Simulation summary

We ran r²SCAN+U on Co2Cs3O5 in No. 1 and found that its V/N is 20 Å³/atom.

When Pd3La2Si5 in No. 72 is calculated with r²SCAN, the V/N is 18 Å³/atom.

We ran r²SCAN+rVV10 on CuMn2Na2P2Cl in No. 129 and found that its V/N is 18 Å³/atom.

We ran HSEsol on BaZnSi2Te6 in P1 and found that its V/N is 32 Å³/atom.

We ran r²SCAN on BiAgO2 in No. 166 and found that its V/N is 18 Å³/atom.

We ran r²SCAN+rVV10 on Cu2ZnSnS4 in Pc and found that its V/N is 20 Å³/atom. In the lab, Cu2ZnSnS4 (I-4) shows a volume of 20.02 Å³/atom (293 K, diffraction).

When Lu3BC in No. 221 is calculated with r²SCAN, the V/N is 19 Å³/atom.

We ran r²SCAN on AlAuCs2F6 in No. 139 and found that its V/N is 18 Å³/atom.

We ran r²SCAN on PdNbS2 in P63/mmc and found that its V/N is 18 Å³/atom.

When Ru4Y5C8I2 in No. 12 is calculated with PBE, the V/N is 18 Å³/atom.

When FeF3 in No. 227 is calculated with r²SCAN, the V/N is 17 Å³/atom. When it is measured, the volume is 17.20 Å³/atom (diffraction).

When Bi2K in No. 227 is calculated with r²SCAN, the V/N is 36 Å³/atom.

When MoNiO3 in No. 2 is calculated with r²SCAN+U, the V/N is 11 Å³/atom.

When Ir3Ge7 in No. 229 is calculated with PBE, the V/N is 17 Å³/atom.

We ran vdW-DF-cx on AgSmS2 in No. 166 and found that its V/N is 21 Å³/atom.

When PbMnO4 in I41md is calculated with r²SCAN+U, the V/N is 12 Å³/atom.

When In8NiZr2 in No. 123 (non-spin-polarized) is calculated with r²SCAN, the V/N is 22 Å³/atom.

We ran r²SCAN+U on Al2NiGeO6 in No. 146 and found that its V/N is 9 Å³/atom.

When Rh3Hf3Sb2As in No. 44 is calculated with r²SCAN, the V/N is 20 Å³/atom.

When Ba2Fe4Cr2O11 in C2 is calculated with r²SCAN+U, the V/N is 14 Å³/atom.

When Ni9Re2La in No. 166 (non-spin-polarized) is calculated with r²SCAN, the V/N is 13 Å³/atom.

We ran r²SCAN on B2O3 in No. 60 and found that its V/N is 7 Å³/atom. In experiments on B2O3 (P3121), the volume is 9.05 Å³/atom (diffraction).

We ran r²SCAN on Al3Y2Si2 in No. 12 and found that its V/N is 19 Å³/atom. Experimentally, it has a volume of 19.11 Å³/atom (293 K, diffraction).

When IrTeCl in No. 59 is calculated with r²SCAN+rVV10, the V/N is 23 Å³/atom.

When PtIr3Eu2Si4 in No. 115 is calculated with PBE, the V/N is 17 Å³/atom.

We ran PBE on ReB in Cmcm and found that its V/N is 10 Å³/atom.

We ran r²SCAN on BeY2SrO5 in No. 2 and found that its V/N is 14 Å³/atom.

We ran r²SCAN on VCa2O4 in No. 139 and found that its V/N is 12 Å³/atom.

We ran PBE on Fe4MnTiSi2 in No. 166 and found that its V/N is 11 Å³/atom.

We ran PBE on Mg2Gd2Sr in No. 139 and found that its V/N is 32 Å³/atom.

When Ti3Gd2Rb2O10 in No. 139 is calculated with PBE, the V/N is 14 Å³/atom.

We ran PBE on RbI2Cl in Pnma and found that its V/N is 43 Å³/atom.